Calculated properties

Tl₄BS₃I in No. 8; DFT-r2SCAN; volume 30.8 Å³ per atom
NbMoO₅(OH) in No. 7; DFT-r2SCAN; net moment 0.00 μB per atom
SrCdF₄ in No. 123; DFT-r2SCAN; density 5.25 g/cm³; cohesive energy 4.41 eV/atom
BaCuSb₂ in No. 129; r2SCAN+rVV10; density 6.46 g/cm³; energy above competing phases 54 meV/atom; cohesive energy 3.62 eV/atom; states at Fermi level 0.51 per eV per atom
KSrIrH₆ in No. 216; DFT-r2SCAN; calculated band gap 3.57 eV
Ag₃NbTe₄ in No. 215; r2SCAN+rVV10; static permittivity 7.7
TlHCO₂ (thallium formate) in No. 15; DFT-r2SCAN (remark: without LO-TO splitting); top optical phonon 2859 cm⁻¹
GaSeBr₄Cl₃ in No. 160; r2SCAN+D4; energy of formation -0.63 eV per atom
Mg₂CdAs₂ in No. 156; a calculation of effective masses (r2SCAN on HSE06's structure, without spin-orbit coupling); hole mass in the lightest direction 0.16 mₑ; hole mass in the heaviest direction 1.22 mₑ; holes' distance to the next band at their edge 0.19 eV; electrons' least distance to the next band, among the states near their edge 0.88 eV; holes' least distance to the next band, among the states near their edge 0.09 eV; mean mass of the heavier carrier in r2SCAN 0.39 mₑ
Rb₃TbF₆ in No. 14; DFT-r2SCAN (remark: 4f moments left out); net moment 0.00 μB per atom
TaSeS in No. 186; vdW-DF3-opt2; net moment 0.00 μB per atom
SrYCuAs₂ in No. 160; DFT-r2SCAN; volume 23.4 Å³ per atom
BaCu2 in P6/mmm; DFT-r2SCAN; share of sunlight that a flat surface absorbs 45 %; plasmonic quality −ε1/ε2 at 633 nm 0.35; reflectance at 633 nm 53 %; share of daylight that a film 10 nm thick passes 36 %
In₃SnPS₃ in No. 156; rev-vdW-DF2; net moment 0.00 μB per atom
YO(IO₃) in No. 29; DFT-r2SCAN; density 5.48 g/cm³; energy above competing phases 3 meV/atom; cohesive energy 4.67 eV/atom
Ni₃GaAl₄Si in No. 156; DFT-r2SCAN; volume 14.5 Å³ per atom
HgZnS₂ in No. 26; an optimally tuned hybrid with spin-orbit coupling; calculated band gap 1.88 eV
LiSm₃SiS₇ in No. 173; r2SCAN+rVV10; density 4.78 g/cm³; energy above competing phases -42 meV/atom [measured: density = 4.8 g/cm³ (hexagonal, calculated from lattice parameters)]
NbSe₂Br₂ in No. 12; a calculation of effective masses (r2SCAN on HSE06+D3's structure, without spin-orbit coupling); hole mass in the lightest direction 0.81 mₑ; hole mass in the heaviest direction 4.94 mₑ; holes' distance to the next band at their edge 1.06 eV; electrons' least distance to the next band, among the states near their edge 0.81 eV; holes' least distance to the next band, among the states near their edge 0.82 eV
Rb₂Cd₃O₄ in No. 15; DFT-r2SCAN; net moment 0.00 μB per atom
L12 La3In in Pm-3m; PBEsol with the coupling to phonons; Sommerfeld coefficient γ 42.83 mJ/(mol K²)
orthorhombic calcium chloride in No. 58; r2SCAN+rVV10; volume 27.4 Å³ per atom [measured: volume = 28.09 Å³/atom (diffraction)]
La2YbY2 in R-3m; DFT-r2SCAN; largest atomic moment 0.33 μB; magnetisation 0.06 T; size of the spin polarisation at Fermi level 16 %; lead of parallel spins over the best other order 40.7 meV per magnetic atom
Na2CdSnS4 in I-42m; DFT-r2SCAN; volume 26.8 Å³ per atom
Mg3Ir2H7 in C2/m; DFT-PBEsol; density 7.28 g/cm³; states at Fermi level 0.22 per eV per atom
Na₅AuSe₁₂ in No. 4; r2SCAN+rVV10; density 4.47 g/cm³; energy above competing phases -5 meV/atom; cohesive energy 2.92 eV/atom
CuCrSe₂ (copper chromium diselenide) in No. 160; DFT-r2SCAN; volume 19.1 Å³ per atom [measured: volume = 18.89 Å³/atom (diffraction)]
KAgCl₂ (potassium dichloroargentate) in No. 123; r2SCAN+rVV10; calculated band gap 0.63 eV
Li₂CoO₃ in No. 36; r2SCAN+U; energy of formation -1.55 eV per atom
LiZnP in P4/nmm; DFT-r2SCAN; mean mass of the heavier carrier 0.49 mₑ
Cs3Sb2Br9 in P-3m1; r2SCAN+rVV10; quadrupole coupling of ¹²¹Sb 1.74 mm/s
CaRhIr in No. 74; DFT-PBEsol; resistivity at 300 K 84.1 μΩ cm